First-principles data

## hcp Cd (space group P63/mmc), at 2 GPa
DFT-PBEsol results
bulk modulus B: 68 GPa
expt.: Cd (P63/mmc) at ambient pressure: bulk modulus = 46.7 GPa (300 K)

## defect chalcopyrite HgGa<sub>2</sub>S<sub>4</sub>
DFT-PBEsol results
bulk modulus B: 41 GPa
expt.: bulk modulus = 48.1 GPa (defect chalcopyrite, powder, high-pressure experiment)

## In1 N3 Sc1 Y1 (space group P3m1)
PET-MAD-S 1.6 (machine-learned potential) results
bulk modulus B: 173 GPa

## T2-MgAl<sub>2</sub>C<sub>2</sub>, +1.6% biaxial strain in the (11-20) plane
DFT-PBEsol results
bulk modulus B: 125 GPa

## In2 N3 Sc1 (space group P-3m1)
DFT-PBEsol results
bulk modulus B: 190 GPa

## wurtzite ZnSe (space group P63mc)
DFT-PBEsol results
bulk modulus B: 66 GPa
expt.: ZnSe (cubic ZnS type, F-43m): bulk modulus = 60 GPa (mean cation polyhedral modulus, equals crystal's by symmetry)

## Rh
DFT (LDA) results
bulk modulus B: 320 GPa
expt.: bulk modulus = 270.4 GPa (300 K)

## Pb3 Sr1 Te4 (space group Pm-3m)
PET-OMAD-S (machine-learned potential) results
bulk modulus B: 35 GPa

## Ge1 Lu1 Pd1 (space group P6<sub>3</sub>mc)
MACE-MPA-0 (machine-learned potential) results
bulk modulus B: 112 GPa

## pyrite-type RuS2 (space group Pa-3)
PET-OMAD-S (machine-learned potential) results
bulk modulus B: 173 GPa

## rocksalt PbSe (space group Fm-3m)
DFT-PBEsol results
bulk modulus B: 54 GPa
expt.: bulk modulus = 47.7 GPa (cubic, from elastic constants)

## fluorite CdF<sub>2</sub> (space group Fm-3m)
DFT (LDA) results
bulk modulus B: 127 GPa
expt.: bulk modulus = 106 GPa

## Ir1 La1 Si3 (space group I4mm)
PET-OMAD-S (machine-learned potential) results
bulk modulus B: 123 GPa

## Ni3Y2S2 (space group R-3m)
MACE-MPA-0 (machine-learned potential) results
bulk modulus B: 75 GPa

## body-centered cubic Na
optB88-vdW results
bulk modulus B: 10 GPa
expt.: bulk modulus = 6.8 GPa (bcc, 298 K)

## Ag1 Rh1 Ru2 (space group P3m1)
DFT-PBEsol results
bulk modulus B: 242 GPa

## C4 Hf1 Ta3 (space group P4/mmm)
DFT-PBEsol results
bulk modulus B: 320 GPa

## Cd3 S4 Sn1 (space group P4/mmm)
DFT-PBEsol results
bulk modulus B: 76 GPa

## Br2 Na1 Rb1 (space group P4/mmm)
DFT-PBEsol results
bulk modulus B: 17 GPa

## K2 Te1 (space group Fm-3m)
DFT-PBEsol results
bulk modulus B: 14 GPa

## CsCl-type ZnAu
DFT-PBEsol results
bulk modulus B: 143 GPa
expt.: bulk modulus = 122 GPa (neutron scattering in a pressure cell)

## GaBPSb (space group P3m1), +4.5% biaxial strain in the (0001) plane
DFT-PBEsol results
bulk modulus B: 63 GPa

## Al1 Ga1 P2 (space group P-4m2)
PET-OMAD-S (machine-learned potential) results
bulk modulus B: 81 GPa

## rocksalt LiH
DFT-PBE results
bulk modulus B: 36 GPa
expt.: bulk modulus = 31.4 GPa (polycrystal, 298 K, 7Li isotope, adiabatic, ultrasound)